Calculated properties

1. AuCd-type MoIr, (001) biaxial strain, ε = -1%: r²SCAN (remark: without LO-TO splitting) highest phonon wavenumber at q = 0 (without LO–TO splitting) 223 cm-1
2. CaPd2Sn (space group R-3m): r²SCAN lowest Γ-point phonon frequency excluding acoustic modes (imaginary reported as negative) 74.83 cm-1
3. Al5N2P2As (space group R3m), uniaxial strain ε = -3% along [1-100]: HSE calculated VBM–CBM gap 0.0 eV
4. Y2La4Pd3Pt3 (space group I4/mmm): HSE electronic DOS in a window of about ±0.4 eV centered on the Fermi energy 0.594 states/eV per atom
5. AuVO3 (space group R-3): r²SCAN V/N 12 Å³ per atom
6. CdMg2SeTe2 (space group I-4m2): TASK m_h* (harmonic average over directions) 0.503 mₑ
7. Cs2NaCaF6 (space group Fm-3m), at 6 GPa: optB88-vdW electronic DOS in a window of about ±0.2 eV centered on the Fermi energy 1.853 states/eV per atom
8. Ti6O (space group P-31m), (11-20) biaxial strain, ε = -1%: GGA-PBEsol V/N 15 Å³ per atom [observed: unstrained Ti6O (P-31m): volume 15.43 Å³/atom (diffraction)]
9. ordered In1.5Al0.5Te3 (space group Cm): rVV10 calculated VBM–CBM gap 0.0 eV
10. CsHSe (space group P2_1/m): GGA-PBEsol ε_s 7
11. TiPt2Se4Te2 (space group P-3m1): HSE06+D3(BJ) ΔH_f -0.7 eV atom⁻¹
12. LaSrPdAg (space group Amm2): SevenNet-l3i5 (machine-learned potential) lowest Γ-point phonon frequency excluding acoustic modes (imaginary reported as negative) 66.01 cm-1